Calculated properties

compound & space group & case & theory & remark & result & measured \\
\hline
BiSnAg & P$\bar{4}$3m & - & OFR2 & doubtful: it includes the strain energy of another functional's geometry & energy relative to the F$\bar{4}$3m ordering -4.571 meV atom⁻¹ & - \\
TlCu$_{3}$S$_{6}$ & Cmmm & - & MACE-MPA-0 (machine-learned potential) & without LO-TO splitting & top zone-centre optical mode 402 cm-1 & - \\
GeFe2O4 & Fd-3m & -1% biaxial strain in the (111) plane & DFT-PBEsol & - & N(E) within ~0.4 eV of E$_{F}$ 0.455 states/eV per atom; spin polarization ratio near the Fermi energy -98.95 %; maximum spin magnetic moment on a single atom 3.582 μ_B; strain-induced change in total energy 1.441 meV atom⁻¹; average in-plane stress (tensile positive) -2.099 GPa & GeFe2O4 (Fd-3m): ordered moment = 3 μB (for Fe, give or take 0.1, in a non-coplanar order with six propagation vectors, by neutron diffraction, on a single crystal) \\
WNbPt2 & Cmmm & - & DFT-PBEsol & - & bulk modulus K 292 GPa & - \\
Rb2SrCdP2 & P-4m2 & - & WC & - & volume 30.3 Å³ per atom & - \\
FrLiHgSe2 & I-4m2 & - & r2SCAN0 & - & strong optical absorption onset E$_{onset}$ at 10 μm⁻¹ 3.295 eV; reflectivity R(λ = 589 nm) 17.59 %; 589 nm refractive index 2.445; extinction coefficient κ (λ = 589 nm) 0.000; 193 nm refractive index 2.670; extinction coefficient κ (λ = 193 nm) 0.907 & - \\
Co3Ni2 & R-3m & - & DFT (LDA) & - & N(E) within ~0.2 eV of E$_{F}$ 1.223 states/eV per atom; spin polarization ratio near the Fermi energy -72.05 %; maximum spin magnetic moment on a single atom 1.579 μ_B & - \\
Ni3AgSb2Bi & Cm & - & DFT-r2SCAN & - & volume 18.2 Å³ per atom & - \\
CuPd$_{8}$ & I4/mmm & - & MACE-MPA-0 (machine-learned potential) & - & volume 15.2 Å³ per atom & - \\
LuAsSb & P4/nmm & - & DFT-PBEsol & doubtful & N(E) within ~0.2 eV of E$_{F}$ 0.589 states/eV per atom & - \\
TiCdRb$_{2}$O$_{4}$ & I$\bar{4}$ & - & DFT-HSE06 & - & formation energy -2.11 eV atom⁻¹ & - \\
NiCo$_{5}$Ir & Cmcm & - & DFT-PBEsol & - & formation energy 0.04 eV atom⁻¹ & - \\
C$_{14}$H$_{4}$Se$_{12}$ & P$\bar{1}$ & - & HSE06+D3(BJ) & - & average electron effective mass 2.27 m_0 & - \\
RhCoTa$_{4}$ & F$\bar{4}$3m & - & TPSS & not the ground state; doubtful: it includes the strain energy of another functional's geometry & formation energy 0.57 eV atom⁻¹ & - \\
CsRb2RhO4 & I-4m2 & -3% uniaxial strain along [001] & PBEsol+DMFT & - & largest paramagnetic-state d-shell local moment at long times 0.734 μ_B; largest instantaneous d-shell moment m$_{inst}$ 1.544 μ_B & - \\
Al$_{3}$Sb$_{2}$As & Cmcm & uniaxially strained by -1.2% along [001] & PET-MAD-S 1.6 (machine-learned potential) & - & strain-induced change in total energy 0.804 meV atom⁻¹; uniaxial stress (+ tensile, − compressive) -0.948 GPa & - \\
Mg4Sn3GeAs8 & P1 & +2% uniaxial strain along [001] & DFT (LDA) & - & hole conductivity effective mass (directional harmonic mean) 0.137 m_0 & - \\
CoFeLa & Imma & - & DFT-PBEsol & doubtful: it relaxed to a cell whose proportions differ from the given one's by over 8% & volume 15.8 Å³ per atom & - \\
Al7PAs6 & R3m & +2% biaxial strain in the (0001) plane, other dimensions held & DFT-r2SCAN & - & average nearest-neighbor distance 2.460 Å; d$_{min}$(Al–first shell) 2.386 Å; d$_{max}$ from Al to its first coordination shell 2.488 Å & - \\
Al$_{2}$Ir$_{3}$Mn & P$\bar{3}$m1 & ↑↓↑↓ spin order & DFT-PBEsol & - & maximum spin magnetic moment on a single atom 3.474 μ_B; energy relative to the ferromagnetically initialized state 51.10 meV per Mn atom; N(E) within ~0.4 eV of E$_{F}$ 0.392 states/eV per atom & - \\
Au$_{2}$MnCd & Fm$\bar{3}$m & - & WC & - & formation energy -0.05 eV atom⁻¹ & - \\
Sn$_{4}$Ag$_{2}$Au & C2/m & (001)-plane biaxial strain: +3%, cell clamped out of plane & DFT-PBEsol & - & N(E) within ~0.2 eV of E$_{F}$ 0.418 states/eV per atom; strain-induced change in total energy 19.31 meV atom⁻¹; average in-plane stress (tensile positive) 4.141 GPa & - \\
Sr2CaPBi & #123 & at 1.5 GPa & DFT-PBEsol & - & volume 33.5 Å³ per atom & - \\
anti-NiAs-type NbN & - & - & optB88-vdW & - & N(E) within ~0.2 eV of E$_{F}$ 0.212 states/eV per atom; average band velocity magnitude at E$_{F}$ 4.310 10⁵ m/s & - \\